Computed values

Crystal, Symmetry, Case, Functional, Remark, Calculated bandgap [eV], measured
Sr₂ZrO₂Se₂, "I4/mmm, #139", at the lattice parameters of Sr₂ZrO₂S₂, DFT (r2SCAN), -, 2.07, -
ScNi3Ga2, P63/mmc, -1% uniaxial strain along [0001], HISS+SOC, -, 0.00, -
tetragonal YNbO4, I41/a, at 3 GPa, hybrid DFT (HSE06), -, 5.57, "YNbO4 (monoclinic fergusonite, C2/c) at ambient pressure: band gap = 4.55 eV (powder, UV-vis diffuse reflectance)"
TaRu₇, "Fm3̄m, #225", -, hybrid DFT (HSE06), -, 0.00, -
PdTeO₃, "P2₁/m, #11", ε_biax = -1% in the (001) plane, rev-vdW-DF2, -, 0.41, -
Mg2PdAl, P63/mmc, -, OFR2, -, 0.00, -
Al₄SnSiTe₂, "I4̄, #82", at the lattice parameters of Al₄SnSiSe₂, DD-r2SCANH, -, 1.33, -
InPO, C2/m, -, evGW0@r2SCAN, -, 1.35, -
Zr₃S₃Se₂Te, "P3m1, #156", ε_biax = +1.6% in the (0001) plane, r2SCAN+rVV10, -, 0.00, -
Sc₆IrTeSe, "P6̄2c, #190", -, MGGAC, -, 0.00, -
SeO4, C2/c, -, rev-vdW-DF2, not the ground state; doubtful: the gap is so narrow that the bands may be crossed or inverted, 0.07, -
TaNb₂WCo₈, "P3m1, #156", -, hybrid DFT (HSE06), -, 0.00, -
Ge₂H₈N₂, "P2₁/c, #14", pressure: 2 GPa, evGW0@r2SCAN, -, 5.09, -
In₃Ga₂P₂As₃, "Imm2, #44", ε_biax = -2.4% in the (010) plane, DFT (r2SCAN), -, 0.65, -
SrLa₂SnO₆, "R3, #146", ordered R3 structure with 71% unlike-atom pairs, mBEEF, doubtful: a label or description may not fit the structure that was computed, 4.30, -
NiPt₃Te₄, "Fmmm, #69", ε_biax = +3% in the (001) plane, hybrid DFT (HSE06), -, 0.00, -
InSH, "Pm, #6", -2% axial strain in the [001] direction, SCAN+rVV10, -, 2.14, -
Fe₃Cu₂Co₂, "C2/m, #12", -, DFT (r2SCAN), -, 0.00, -
VSnO₂, "R3̄m, #166", -, DFT (r2SCAN), -, 0.00, -
Hf₄O₄TeS₃, "Amm2, #38", -, HSE06+D3, -, 1.06, -
BaSrGa₂, "P1̄, #2", ordered P1̄ structure with 67% unlike-atom pairs, DFT (LDA), -, 0.00, -
Ba₂Ca₂PBiS, "I4mm, #107", -, DFT (PBEsol), -, 0.32, -
Cd₂BiSbO₆, "R3̄, #148", -, hybrid DFT (HSE06), -, 3.33, -
HfZr3O8, I-42m, -, TPSS, -, 4.24, -